Compound; Space group; System; experiment; Method; Remark; Result
CaBe(CO3)2; C2221; gap: HSE06, wavelength: 589, thickness: 500; -; r2SCAN with independent particles and HSE06's gap, at long wavelengths; -; "index of refraction n(λ → ∞) at the independent-particle level 1.52; independent-particle birefringence Δn in the long-wavelength limit 0.080"
SrMn2PtTe6; P-3m1; -; -; r²SCAN; -; "maximum atomic magnetic moment μ_max 4.18 Bohr magnetons; spontaneous magnetization 0.00 T; magnitude of the spin polarisation P at the Fermi energy 0.00 %; E(lowest non-FM order) − E(FM) -10 meV per magnetic atom"
Ba2O5Ta; #1; -; -; r²SCAN; -; heat of formation -3.0 eV per atom
AlBe3Mn12Nb8; #10; double counting: fixed, bands: pbesol, kelvin: 600; -; PBEsol+DMFT at 600 K with a fixed double counting, paramagnetic; -; "gap in the paramagnetic DMFT spectral function 0.0 eV; m*/m_band (DMFT) 2.07; electronic specific heat coefficient γ per formula unit from dynamical mean-field theory 183.6 mJ/(mol K²); max. long-lived local moment m_z (DMFT, PM phase) 1.10 Bohr magnetons; maximum instantaneous local moment along a single axis (DMFT) 2.32 Bohr magnetons"
MnMoO6Y2; #14; -; -; r2SCAN+U; -; "mass per unit volume 5.78 g/cm³; decomposition energy (negative if stable) 25 meV/atom"
Cs2O7Se2; #1; -; -; HSE; -; "calculated minimum direct band gap 5.44 eV; calculated band gap with SOC 5.44 eV"
O8Ti3Zn2; #64; -; -; DD-RSH-CAM with spin-orbit coupling; -; calculated E_gap 5.6 eV
N6NbSi2Ta; #14; -; -; r²SCAN; -; volume 11 Å^3/atom
SrTa3O4; Cmmm; -; -; r²SCAN; -; heat of formation -2.4 eV per atom
O2Sr3; #129; -; -; r²SCAN; -; heat of formation -2.3 eV per atom
Cu5Sc3; #15; ISPIN = 1; -; r²SCAN; -; "mass per unit volume 6.06 g/cm³; atomisation energy per atom 4.18 eV per atom; density of states at the Fermi level 0.593 per eV per atom"
MgS4Y2; #119; -; MgS4Y2 (α, Yb3S4 type, Pnma): density 3.62 g/cm³ (low-temperature modification, direct density measurement); r2SCAN+rVV10; -; "mass per unit volume 3.52 g/cm³; decomposition energy (negative if stable) 58 meV/atom; atomisation energy per atom 5.42 eV per atom"
FeB-type SiTi; -; -; -; GGA-PBEsol; -; magnetic moment 0.0 μ_B/atom
F2Pb; #136; -; F2Pb (Fm-3m): volume 18.02 Å³/atom (diffraction); r²SCAN; -; volume 20 Å^3/atom
cinnabar-type HgSe(11-20) surface; -; -; -; r2SCAN+rVV10; -; surface formation energy 0.4 J/m^2
Cs10Pb5Rb2S4Sn3Ti(110) surface; #11; -; -; r2SCAN+rVV10; -; surface formation energy 0.2 J/m^2
As2BeO6; #162; -; -; HSE; -; heat of formation -1.3 eV per atom
C2LaSc; #12; -; -; r²SCAN; -; volume 17 Å^3/atom
GeH3N2NaO3Rb4; #2; -; -; r²SCAN; -; "G 14 GPa; modulus of elasticity in tension 35 GPa"
BeOTi3(010) surface; #63; -; -; r²SCAN; -; vacuum work function 3.8 eV
S5TaTi2; #156; -; -; r2SCAN+rVV10; the magnetic order is undecided; magnetic moment 0.0 μ_B/atom
CoNi9Y2; #71; -; -; r²SCAN; -; heat of formation -0.3 eV per atom
CrMg2Zr; #129; -; -; r²SCAN; -; volume 20 Å^3/atom
HfV6Rh; P1; -; -; r²SCAN; -; magnetic moment 0.0 μ_B/atom
TbFe2Ge2; I4/mmm; -; -; r²SCAN; -; heat of formation -0.5 eV per atom
Sc2MoFe3; P63/mmc; -; -; r²SCAN; -; bulk modulus B_0 117 GPa
Bi2Mn2O3S2; #119; -; -; HSE; -; mean AM spin splitting at the HSE06 level 0.258 eV
Ni6O5F2; R-3m; -; -; HSE06+D3; -; magnetic moment 0.0 μ_B/atom
Ba3P3Ru; #2; -; -; r²SCAN; -; heat of formation -0.9 eV per atom
ilmenite-type GeMnO3; -; -; -; r2SCAN+U; -; heat of formation -2.0 eV per atom
Cl6NiV2; #148; -; -; r2SCAN+U; -; "mass per unit volume 3.09 g/cm³; decomposition energy (negative if stable) 3 meV/atom"
CrO6Ti2; #109; -; -; a test of r2SCAN+U's magnetic order (no splitting calculated); not an altermagnet; mean AM spin splitting at the HSE06 level 0.000 eV